First-principles data

crystal & symmetry & system & theory & remark & result & observed \\
\hline
In$_{2}$MgLi & F$\bar{4}$3m & pressurized to 1.5 GPa & optB88-vdW & - & average volume per atom 22.5 Å³ per atom & - \\
HfPN$_{3}$ & Amm2 & - & DFT-PBEsol & - & Debye temperature (elastic) 459.5 K & - \\
CdIn2GeO6 & R3 & - & DFT (LDA) & doubtful: it includes the strain energy of another functional's geometry & ΔE$_{f}$ -1.79 eV/atom & - \\
Fe3NiN & Pm-3m & +0.75% uniaxial strain along [110] & DFT-PBEsol & - & average volume per atom 10.4 Å³ per atom & - \\
SnGe$_{2}$Te$_{3}$ & P4/mmm & pressurized to 2 GPa & DFT (r2SCAN) & - & unit-cell edge length a 4.278 Å; unit-cell parameter c 18.10 Å; volumetric mass density 6.483 g cm⁻³; average nearest-neighbor distance 2.975 Å; shortest Sn–neighbor distance in the first coordination shell 3.025 Å; longest Sn bond length in the first coordination shell 3.083 Å & - \\
SnZrBa$_{2}$O$_{6}$ & Fm$\bar{3}$m & - & DFT (r2SCAN) & - & average volume per atom 14.5 Å³ per atom & - \\
B20 RuSi & - & - & revPBE & - & calculated band gap 0.22 eV & band gap 0.26 eV (electrical transport) \\
ordered NiGe$_{0.25}$Si$_{0.75}$ & Pm & ε = +2% along [010], all other strain components zero & PBE+rVV10L & - & DOS within ~0.2 eV of E$_{F}$ 0.271 states/eV per atom & - \\
GaIn$_{2}$P$_{3}$ & I$\bar{4}$m2 & - & PBEsol+D3 & - & ΔE$_{f}$ -0.24 eV/atom & - \\
NbSe$_{2}$ & - & free-standing 2D crystal, under an in-plane biaxial strain of -2.4% & GFN1-xTB (tight binding) & - & lowest optical-branch frequency at the BZ center (negative for an imaginary mode) 110.9 cm^-1 & - \\
MgZn2O3 & P-3m1 & +4.5% biaxial strain in the (0001) plane, other dimensions held & PBE+D3(BJ) & - & calculated band gap 1.52 eV & MgZn2O3 (alloy, P63mc): band gap 3.99 eV (film, optical transmission) \\
Al$_{7}$N$_{2}$P$_{3}$As$_{2}$ & Imm2 & same cell size and shape as Ga$_{7}$N$_{2}$P$_{3}$As$_{2}$ & DFT-PBEsol & - & calculated band gap 0.15 eV & - \\